formula; space group; case; experiment; theory; remark; result
SnSSe; -; two-dimensional (2D) nanosheet; -; GGA-PBEsol; -; electron affinity 5.33 eV
monoclinic Nb2O5; #12; -; "Nb2O5 (P2/m): shear modulus 58.5 GPa (polycrystal, 295 K, sonic resonance), Poisson's ratio 0.32 (polycrystal, 295 K, sonic resonance); Nb2O5 (phase not stated): Young's modulus 180 GPa (298 K)"; MACE-MPA-0 (machine-learned potential); -; "Voigt–Reuss–Hill shear modulus 25.76 GPa; E_Hill 68.39 GPa; Poisson's ratio (Hill) 0.327; polycrystalline P-wave velocity 5.531 km/s; shear sound speed (polycrystalline) 2.802 km/s; Debye temperature from elastic constants 349.1 K"
tetragonal Au3SnSb2; #139; (100) surface plane, 4.0 Å film; -; HSE; doubtful: it includes the strain energy of another functional's geometry; surface energy 0.45 J/m2
rhombohedral Rh3Cu3S8; #166; neutral S vacancy (V_S) (next to 2 Cu and 2 Rh), 28-atom cell, from the pure elements; -; HSE; doubtful: it includes the strain energy of another functional's geometry; defect formation energy 0.56 eV
trigonal Ti2CN; #156; neutral N vacancy (V_N) (site 3 of 3), 48-atom cell; -; r²SCAN; -; DOS near E_F (about ±0.4 eV) 0.295 states/eV per atom
ScGaAl; P-6m2; Ge substituting for Ga, 1 in 12; -; r²SCAN; -; DOS near E_F (about ±0.4 eV) 0.339 states/eV per atom
tetragonal MgPt4Pd4; #139; (110) surface plane, 11.8 Å film; -; r²SCAN; -; work function 5.40 eV
Sr4Zn3SF13; Pm; close pair; -; r2SCAN+rVV10; doubtful: the reference from which the result counts may be unsound; pair interaction energy (negative = attractive) -1.144 eV
rhombohedral Zn7S5SeTe; #160; neutral S self-interstitial (S_i), 42-atom cell, from the pure elements; -; r2SCAN+D3(BJ)-ATM; doubtful: it includes the strain energy of another functional's geometry; defect formation energy 1.05 eV
Be3HgTe4; P-43m; -; -; WC; -; calculated band gap 1.03 eV
monoclinic Lu2Zr2O7; #12; (010) surface plane, 9.2 Å film; -; HSE; -; electron affinity 2.07 eV
tetragonal Mg3Sc2Au2Zn; #115; neutral Sc vacancy (V_Sc), 32-atom cell, from the pure elements; -; MACE-MPA-0 (machine-learned potential); -; defect formation energy 0.81 eV
trigonal Sn2PtSe6; #162; -; -; DFT-LDA; doubtful: it relaxed to a cell whose proportions differ from the given one's by over 8%; V/N 23.3 Å^3/atom
cubic PtSbAs; #198; -; -; SevenNet-l3i5 (machine-learned potential); -; V/N 21.0 Å^3/atom
monoclinic In5P4As; #12; neutral O interstitial (O_i), 30-atom cell; -; r²SCAN; -; maximum atomic displacement in the host lattice 0.780 Å
orthorhombic Ir2Ni5Ga; #69; (110) surface plane, 10.4 Å film; -; HSE; -; work function 5.03 eV